Simulation summary

PBEsol predicts that MgZn5O6 in No. 8 (-3% [100] uniaxial strain) has a mh* (harmonic average over directions) of 0.568 m_0, an E_strain of 3.927 meV atom⁻¹ and a uniaxial stress (tension positive) of -3.347 GPa. As measured, unstrained PbSe (Fm-3m) has a Poisson's ratio of 0.291 (isotropic average of measured elastic constants), a longitudinal speed of sound of 3200 m/s (300 K, ultrasonic pulse-echo) and a Debye temperature of 138 K (200 K, calorimetric). As measured, unstrained PbSe (NaCl type, Fm-3m) has a transverse speed of sound of 1760 m/s. r2SCAN predicts that lead(II) selenide (PbSe) in No. 225 (lattice parameters set to PbS values) has a Poisson's ratio (Hill) of 0.306, an isotropic aggregate VP of 3.826 km s⁻¹, an isotropic aggregate VS of 2.024 km s⁻¹ and a Debye temperature ΘD from the average sound velocity of 226.1 K. PBE gives Sr2CoMnO5 in No. 123 (+1.2% [001] uniaxial strain) a net magnetic moment μ of 0.63 μB/atom. TPSS predicts that an isolated sheet of CdInAlTe4 has an effective mass of electrons of 0.14 m_0. PET-OMAD-S (machine-learned potential) gives Zn2SSe in No. 156 (under biaxial strain of -1.2% in the (0001) plane) a cell volume per atom of 20.4 Å³/atom. GFN1-xTB (tight binding) predicts that InGaAlAs3 in No. 156 (remark: without LO-TO splitting) has a top zone-centre optical mode of 326 cm⁻¹. HSE06@PBE gives Pb2SrCl6 in I4/mmm a calculated lowest direct bandgap of 3.270 eV. PBEsol predicts that δ′-dititanium nitride in No. 141 (ε_biax = -2.4% in the (001) plane, all other strains zero) has an average nearest-neighbour interatomic distance of 2.010 Å, a minimum first-shell distance around N of 2.010 Å and a longest center-to-vertex distance in the N coordination polyhedron of 2.033 Å.